Simulation summary

r2SCAN+U predicts that NaLiMn2O6 (#15) has a mean atomic volume of 12.0 Å3/atom.
r2SCAN predicts that SnTa2MoS6 (#182) has a mean atomic volume of 20.7 Å3/atom.
r2SCAN gives Ba2Sc2O5 (I4122) a mean atomic volume of 15.9 Å3/atom.
r2SCAN+U gives BaMnAsF (#129) a mean atomic volume of 22.4 Å3/atom.
r2SCAN+U gives VReCl6 (#149) a mean atomic volume of 24.8 Å3/atom.
r2SCAN gives YbCrAs (#129) a mean atomic volume of 19.9 Å3/atom.
r2SCAN gives ReMnB (P6222) a mean atomic volume of 10.9 Å3/atom.
r2SCAN predicts that CoIr2Pd2 (R-3m) has a mean atomic volume of 13.9 Å3/atom.
HSE06 predicts that Ba2SiO4 (#44) has a mean atomic volume of 19.6 Å3/atom. As measured, Ba2SiO4 (Pnma) has a volume of 15.84 Å³/atom (diffraction).
r2SCAN+rVV10 gives Ni3GeBiS2 (#12) a mean atomic volume of 16.7 Å3/atom.
r2SCAN gives SrPbO3 (R-3) a mean atomic volume of 15.9 Å3/atom. Experimentally, SrPbO3 (Pnma) has a volume of 14.54 Å³/atom (diffraction).
r2SCAN+rVV10 predicts that UO2(SeO3) (#11) has a mean atomic volume of 14.8 Å3/atom. In the lab, it shows a volume of 15.22 Å³/atom (diffraction).
PBE gives LiTaW2B6 (#2) a mean atomic volume of 9.4 Å3/atom.
HSE06 gives Li2ZnO2 (#82) a mean atomic volume of 9.7 Å3/atom.
r2SCAN gives LaMnCoGe2 (#119) a mean atomic volume of 18.4 Å3/atom.
r2SCAN predicts that Ag3F8 (#2) has a mean atomic volume of 15.0 Å3/atom. When Ag3F8 (P21/c) is measured, the volume is 13.71 Å³/atom (diffraction).
HSE06 gives Zn2SiS4 (#227) a mean atomic volume of 17.9 Å3/atom.
r2SCAN predicts that FeF3 (#63) has a mean atomic volume of 13.5 Å3/atom. Experimentally, FeF3 (R-3c) has a volume of 12.98 Å³/atom (diffraction).
r2SCAN gives ReCoNi2 (#59) a mean atomic volume of 11.4 Å3/atom.
r2SCAN gives Cu3S2 (P-1) a mean atomic volume of 15.1 Å3/atom.
r2SCAN gives ZrRe4Si2 (#65) a mean atomic volume of 15.8 Å3/atom.
r2SCAN predicts that MoPt2 (#71) has a mean atomic volume of 15.1 Å3/atom. Measurements on it find a volume of 14.77 Å³/atom (diffraction).
r2SCAN gives TiNbZn (Cm) a mean atomic volume of 16.5 Å3/atom.
r2SCAN gives TaNiSi (Pnma) a mean atomic volume of 13.2 Å3/atom.
r2SCAN+D3 predicts that Sb6O13 (#8) has a mean atomic volume of 14.6 Å3/atom.
r2SCAN gives CsLaZnTe3 (Cmcm) a mean atomic volume of 39.7 Å3/atom. Measurements on it find a volume of 37.97 Å³/atom (153 K, diffraction).
r2SCAN predicts that CaThF4 (#123) has a mean atomic volume of 14.6 Å3/atom.
r2SCAN predicts that Gd2NiPt (Fm-3m) has a mean atomic volume of 20.8 Å3/atom.
HSE06 predicts that MgTi(BO3)2 (R-3) has a mean atomic volume of 9.1 Å3/atom.
r2SCAN+rVV10 predicts that TlAlTi3O8 (#166) has a mean atomic volume of 15.2 Å3/atom.
r2SCAN predicts that MnCoRuAs (#129) has a mean atomic volume of 12.7 Å3/atom.
PBE predicts that La2TeI2 (#164) has a mean atomic volume of 42.5 Å3/atom.